First-principles data

We ran MACE-MPA-0 (machine-learned potential) on Cd2Zn2SeTe3 [P-4m2] (remark: without LO-TO splitting) and found that its highest optical phonon frequency at Γ is 190 cm^-1.

We ran HLE16 on BN [P-6m2] (+3% uniaxial strain along [1-100], other dimensions held) (remark: doubtful) and found that its directional harmonic mean hole mass ⟨1/mh*⟩⁻¹ is 1.928 mₑ.

We ran MACE-MPA-0 (machine-learned potential) on MoRu6Co [Cmm2] (+1.6% uniaxial strain along [010], other dimensions held) and found that its ΔE vs. the undeformed cell is 6.231 meV atom⁻¹ and its uniaxial stress (+ tensile, − compressive) is 8.841 GPa.

When Na3ClBr2 [P-3m1] is calculated with SCAN+rVV10, the directional harmonic mean hole mass ⟨1/mh*⟩⁻¹ is 1.105 mₑ.

When Ta3Mo5 [Imm2] (+2% biaxial strain in the (100) plane) is calculated with EAM (force field), the ΔE vs. the undeformed cell is 14.75 meV atom⁻¹ and the mean in-plane stress (negative in compression) is 7.095 GPa.

We ran MACE-MPA-0 (machine-learned potential) on RhCo3Ni2 [Amm2] (-2.4% biaxial strain in the (001) plane) and found that its ΔE vs. the undeformed cell is 16.96 meV atom⁻¹ and its mean in-plane stress (negative in compression) is -10.21 GPa.

When Hf2SnS5Se [P3m1] (+1.5% biaxial strain in the (0001) plane) is calculated with r²SCANh, the calculated smallest direct gap is 2.371 eV.

When Sr2Pt4AgSb3 [P-4m2] is calculated with r2SCAN, the ΔEf is -0.80 eV/atom.

When UPt2Al3 [P6/mmm] is calculated with LDA (remark: not the ground state), the net spin moment is 0.27 μ_B/atom.

We ran PBEsol on InRhCo2C [P4/mmm] and found that its density is 9.847 g/cm^3, its mean nearest-neighbour (NN) spacing is 2.085 Å, its a-axis length is 3.807 Å, its cell length c is 4.045 Å and its average distance from the In site to its 12 nearest neighbors is 2.749 Å.

When Zr6RuTeSe [P-6] is calculated with revTPSS (remark: doubtful: it includes the strain energy of another functional's geometry), the ΔEf is -0.72 eV/atom.

When Ti2SnHfS8 [P3m1] is calculated with r²SCAN+rVV10, the directional harmonic mean hole mass ⟨1/mh*⟩⁻¹ is 0.996 mₑ.

When Hf3ZrO8 [I-42m] (-1% biaxial strain in the (001) plane) is calculated with r2SCAN, the ΔE vs. the undeformed cell is 4.255 meV atom⁻¹ and the mean in-plane stress (negative in compression) is -6.209 GPa.

When S [Pnnm] is calculated with rev-vdW-DF2, the atomic volume is 25.3 Å3/atom. Experimentally, S (Pnnm) has a volume of 26.05 Å³/atom (diffraction).

When MgInSnSb [P4mm] (+1.5% uniaxial strain along [001]) is calculated with LDA (remark: doubtful), the DOS within ~0.2 eV of EF is 0.418 states/eV per atom and the Fermi-surface average of vF is 9.004 10⁵ m/s.

When BaLaMn2S5 [P4/mmm] (+1.5% biaxial strain in the (001) plane) is calculated with LDA (remark: doubtful), the ΔE vs. the undeformed cell is 5.126 meV atom⁻¹.